First-principles data

Compound	Symmetry	Case	Theory	Remark	Result	experiment
Nb5TiN6	P-3m1	-	SevenNet-l3i5 (machine-learned potential)	-	elastic constant C44 113.8 GPa	-
Sc2InGaO6	P-6m2	-	PBEsol	-	volume 12 Å³/atom	-
Ti2HfMoC4	C2/m	uniaxially strained by +2.4% along [010]	PET-OMAD-S (machine-learned potential)	-	volume 11 Å³/atom	-
In6P5As	Cm	-	MACE-MPA-0 (machine-learned potential)	-	bulk modulus 53 GPa	-
NiSiAs	F-43m	-	LDA	-	density of states within about 0.2 eV of the Fermi level 0.574 states/eV per atom; mean Fermi velocity 5.894 10⁵ m/s	-
GeSi2	Cm	-2% uniaxial strain along [010]	PBEsol	doubtful: the gap is so narrow that the bands may be crossed or inverted	calculated smallest direct gap 0.487 eV	-
CsGaTe2	C2/c	-1% (010) biaxial strain	PBEsol	-	lattice constant a 11.71 Å; lattice constant b 11.95 Å; lattice constant c 17.67 Å; density 4.985 g/cm³; mean distance to the nearest neighbour 2.909 Å; shortest distance from Ga to its first shell of neighbours 2.605 Å	-
PtIrGeSi	Pm	-	SevenNet-l3i5 (machine-learned potential)	-	formation energy -0.6 eV/atom	-
Cs2Fe2O3	I213	-	PBE+U	-	magnetic moment 0.0 μB/atom	-
Cs4V2S5	Cm	-2.4% (010) biaxial strain	PBEsol	-	lattice constant a 11.56 Å; lattice constant b 7.968 Å; lattice constant c 9.216 Å; density 3.114 g/cm³; mean distance to the nearest neighbour 2.617 Å; shortest distance from V to its first shell of neighbours 2.154 Å	-
WSnTe4	P3m1	-	LDA	doubtful: it includes the strain energy of another functional's geometry	formation energy 0.2 eV/atom	-
CoNiGeSi	Pm	-	PBEsol	-	lattice constant a 5.234 Å; lattice constant b 3.218 Å; lattice constant c 5.821 Å; density 7.396 g/cm³; mean distance to the nearest neighbour 2.281 Å; β of the conventional cell 90.07 °	-
K2CuBiI6	Fm-3m	-	HSE06	-	calculated band gap 1.1 eV	-
h-MgO	P63/mmc	-	r2SCAN	-	volume 11 Å³/atom	MgO (Fm-3m): volume 9.34 Å³/atom (diffraction)
TlAlF4	I4/mcm	-0.75% (110) biaxial strain	PW91	-	electron effective mass 0.53 m_e	-
SiS2-type BeCl2	-	+3.6% (001) biaxial strain	PET-OMat-S+D3(BJ) (machine-learned potential)	-	volume 23 Å³/atom	unstrained BeCl2 (Ibam): volume 22.58 Å³/atom (diffraction)